DFT results

perovskite KCoF3 [Pm-3m], on the r2SCAN structure
functional: PBEsol+U
remark: on the structure from r²SCAN
optical dielectric constant: 2.56
measured: electronic permittivity 2.18 (infrared reflectivity fit)

potassium metaperiodate (KIO4) [I41/a]
functional: r2SCAN0
static relative permittivity: 5.4
measured: static permittivity 5.09 (scheelite structure, polycrystal, 298 K)

Ba2InSmTe5 [Cmc21]
functional: r2SCAN+D4
a: 4.579 angstrom
b-axis lattice constant: 20.418 angstrom
unit-cell edge length c: 14.251 angstrom
measured: a = 4.535, b = 20.151, c = 14.086 Å (153 K, diffraction, on the paper's own axes)

chromous sulfide (CrS) [C2/c]
functional: rVV10
formation energy from the elements: -0.49 eV atom⁻¹
measured: formation enthalpy -155.65 kJ/mol (monoclinic, 298 K)

stibnite diantimony trisulfide
functional: r2SCAN0
remark: without LO-TO splitting
highest phonon wavenumber at q = 0 (without LO–TO splitting): 372 1/cm

Mn3O8Ta2 [I41/a]
functional: BEEF-vdW
average volume per atom: 12.5 Å^3/atom
measured: volume 11.81 Å³/atom (100 K, diffraction)

CeSn3 [Pm-3m]
functional: BLYP
second-order elastic constant C33: 64.3 GPa
second-order elastic constant C44: 24.8 GPa
second-order elastic constant C66: 24.8 GPa

perovskite praseodymium scandium oxide
functional: SCAN
remark: 4f levels left out
theoretical bandgap: 4.90 eV
measured: band gap 4.74 eV

trigonal trimagnesium dibismuthide
functional: revTPSS
average volume per atom: 27.8 Å^3/atom

sylvanite (AgAuTe4)
functional: BEEF-vdW
remark: without LO-TO splitting
highest phonon wavenumber at q = 0 (without LO–TO splitting): 155 1/cm
measured: highest zone-centre phonon 158 cm⁻¹ (300 K, polarized Raman)

Cs2CO3 [P21/c]
functional: BLYP
theoretical bandgap: 2.92 eV

rutile-type chromium(IV) oxide
functional: rVV10
a: 4.455 angstrom
unit-cell edge length c: 2.946 angstrom
measured: a = 4.41 Å

C15 Laves phase CeIr2
functional: PBE+D3
average volume per atom: 17.9 Å^3/atom

bismoclite (bismuth(III) oxychloride)
functional: PBE0
theoretical lowest direct bandgap: 4.96 eV
measured: smallest direct gap 3.5 eV (298 K, optical absorption)

Gd3Ga5O12 [Ia-3d]
functional: vdW-DF-cx
average volume per atom: 11.9 Å^3/atom
measured: volume 11.87 Å³/atom (diffraction)

C40 vanadium disilicide [P6422]
functional: vdW-DF2
a: 4.664 angstrom
unit-cell edge length c: 6.442 angstrom
measured: a = 4.56, c = 6.36 Å (C40)

wurtzite-stannite CdCu2S4Si
functional: DFT-r2SCAN
a: 7.610 angstrom
b-axis lattice constant: 6.437 angstrom
unit-cell edge length c: 6.235 angstrom
measured: a = 7.609, b = 6.481, c = 6.249 Å (single crystal, 296 K, single-crystal XRD, on the paper's own axes)

MnP-type rhodium monogermanide
functional: r2SCAN0
formation energy from the elements: -0.79 eV atom⁻¹
measured: formation enthalpy -113.8 kJ/mol (direct synthesis calorimetry)

xenotime yttrium(III) phosphate [I41/amd], on the r2SCAN structure
functional: B3LYP
theoretical bandgap: 8.12 eV
measured: optical gap 8.55 eV (powder, 7 K, exciton peak in VUV luminescence excitation spectrum)

scheelite lutetium lithium fluoride
functional: DFT-r2SCAN
isotropic shear modulus: 35.6 GPa
polycrystalline Young's modulus E: 94.9 GPa
Poisson coefficient ν in the isotropic approximation: 0.331
second-order elastic constant C11: 138 GPa
second-order elastic constant C12: 59.3 GPa
second-order elastic constant C13: 68.0 GPa

orthorhombic lanthanum indium oxide
functional: DFT-PBEsol
a: 5.941 angstrom
b-axis lattice constant: 8.212 angstrom
unit-cell edge length c: 5.698 angstrom
measured: a = 5.941, b = 8.219, c = 5.725 Å (orthorhombic perovskite, single crystal, Pnma setting, on the paper's own axes)

rock-salt TaC [Fm-3m]
functional: HSE06+D3
a: 4.408 angstrom
measured: a = 4.454 Å (cubic)

CaAl4O7 [C2/c]
functional: DFT-PBEsol
formation energy from the elements: -3.08 eV atom⁻¹
measured: formation enthalpy -3999 kJ/mol, or -3.454 eV/atom (grossite, 298 K)

FeB-type YNi [Pnma]
functional: DFT-PBE
average volume per atom: 20.3 Å^3/atom
measured: volume 20.34 Å³/atom (diffraction)